Ag$_2$HgGeTeS$_3$ (space group Cm)
functional: r²SCAN+rVV10
CBM effective mass: 0.12 m_e

YGaSi (space group Imma)
functional: r2SCAN meta-GGA
mean net atomic charge of Y from Bader analysis: 1.60 e
mean net atomic charge of Ga from Bader analysis: -0.73 e
mean net atomic charge of Si from Bader analysis: -0.87 e

Sr$_2$Cu$_4$AgAs$_3$ (space group P$\bar{4}$m2)
functional: r2SCAN meta-GGA
average interband contribution to Im(ε) in the 800–2500 nm range: 14

Sr$_5$MgIn$_4$ (space group P4/mmm)
functional: r2SCAN meta-GGA
density of states at the Fermi energy: 0.57 per eV per atom

Sc$_6$AlSn (space group P4/mmm)
functional: r2SCAN meta-GGA
11 component of the elastic stiffness tensor in Voigt notation: 103 GPa
12 component of the elastic stiffness tensor in Voigt notation: 52.3 GPa
13 component of the elastic stiffness tensor in Voigt notation: 49.1 GPa
33 component of the elastic stiffness tensor in Voigt notation: 104 GPa
44 component of the elastic stiffness tensor in Voigt notation: 54.0 GPa
66 component of the elastic stiffness tensor in Voigt notation: 55.5 GPa

La4CuN2 (space group Cmcm)
functional: r2SCAN meta-GGA
number of electrons in occupied 2p states per N atom: 3.9
occupied N 2p band centre relative to E$_F$: -2.82 eV

KNa7Pb2O7 (space group P21/c)
functional: r²SCAN with spin–orbit coupling
spin splitting ΔE$_{VB}$: 0.00 meV
linear spin-splitting coefficient for holes: 0.00 eV Å
spin splitting Δ$_{CB}$: 0.00 meV
linear spin-splitting coefficient of the conduction band: 0.00 eV Å

Sr4Te2SeS (space group P2/m)
functional: r²SCAN+rVV10
46 component of the elastic stiffness tensor in Voigt notation: 10.5 GPa

Li$_2$NpMo$_2$O$_{10}$ (space group P$\bar{1}$)
functional: r²SCAN shifted to the HSE06 gap
refractive index at 589 nm for light polarized at 17° to a: 1.86
refractive index n at 34° from [010] (λ = 589 nm): 1.90
refractive index (589 nm, 20° from c): 1.93

Sc$_4$As$_2$TeSe (space group P2/m)
functional: r2SCAN meta-GGA
product of resistivity and electron mean free path along the least favourable axis: 27.9 ×10⁻¹⁶ Ω m²

Sr$_{11}$In$_3$Al$_4$ (space group Fm$\bar{3}$m)
functional: r2SCAN meta-GGA
number of electrons in occupied 5s states per In atom: 1.7
occupied In 5s band centre relative to E$_F$: -5.08 eV
number of electrons in occupied 5p states per In atom: 3.5
occupied In 5p band centre relative to E$_F$: -0.89 eV
number of electrons in occupied 3p states per Al atom: 2.9
occupied Al 3p band centre relative to E$_F$: -1.77 eV

low-temperature LiGaSi$_2$O$_6$ clinopyroxene
functional: r2SCAN meta-GGA
V/N: 10.1 Å³ per atom
experimental value: volume = 10.03 Å³/atom (125 K, diffraction)

Ca3SnBr8 (space group R-3m)
functional: r²SCAN+rVV10
electron DOS effective mass: 1.2 m_e
effective density of states for electrons at room temperature: 3.2e+19 cm⁻³
splitting between the lowest and second-lowest conduction bands: 0.50 eV
effective mass (holes): 1.6 m_e
m$_h$* (DOS): 6.4 m_e
effective valence band density of states (300 K): 4.1e+20 cm⁻³

TbDyAg$_2$S$_4$ (space group Cmm2)
functional: r²SCAN shifted to the HSE06 gap
refractive index along the a axis at 589 nm: 2.81
b-axis refractive index at 589 nm: 2.81
refractive index at 589 nm for light polarized along c: 2.73

La$_3$Ni$_7$Rh$_2$ (space group R$\bar{3}$m)
functional: r2SCAN meta-GGA
V/N: 15.7 Å³ per atom

CsCaUI$_6$ (space group P$\bar{3}$1c)
functional: r²SCAN+U
E above hull: 15 meV atom⁻¹
ρ: 4.00 g/cc

V12Rh3Pt (space group Pmmm)
functional: r2SCAN meta-GGA
number of electrons in occupied 3d states per V atom: 3.9
occupied V 3d band centre relative to E$_F$: -1.91 eV
number of electrons in occupied 4d states per Rh atom: 8.2
occupied Rh 4d band centre relative to E$_F$: -3.84 eV
number of electrons in occupied 5d states per Pt atom: 8.7
occupied Pt 5d band centre relative to E$_F$: -5.08 eV

YSc$_3$Ir$_4$ (space group P4/mmm)
functional: r2SCAN meta-GGA
yttrium electric field gradient (V$_{zz}$): -1.81 ×10²¹ V/m²
yttrium electric field gradient (EFG) asymmetry parameter: 0.00

Mg$_3$Rh$_4$In (space group R$\bar{3}$m)
functional: r2SCAN meta-GGA
K$_0$: 140 GPa

SnSb$_6$Te$_{10}$ (space group R$\bar{3}$m)
functional: HSE06 hybrid DFT
computed E$_g$: 0.40 eV

Nb4VMo5 (space group P4/mmm)
functional: r2SCAN meta-GGA
ħω_p: 7.64 eV
root-mean-square Fermi velocity: 7.91 ×10⁵ m/s
ρ·λ: 7.08 ×10⁻¹⁶ Ω m²
smallest intraband plasma frequency: 7.01 eV
maximum plasma frequency: 7.94 eV
product of bulk resistivity and mean free path (ρ$_{0λ}$) along the optimal axis: 6.54 ×10⁻¹⁶ Ω m²

InAsO$_4$ (space group Pnma)
functional: r2SCAN meta-GGA
VB1–VB2 splitting: 0.00 eV

TlNpO$_4$ (space group C2/c)
functional: r2SCAN meta-GGA
shortest Np–O distance: 1.84 Å
shortest Tl–O distance: 2.68 Å

MnTe (space group Pnma)
functional: r²SCAN+rVV10
mean net atomic charge of Mn from Bader analysis: 0.93 e
mean net atomic charge of Te from Bader analysis: -0.93 e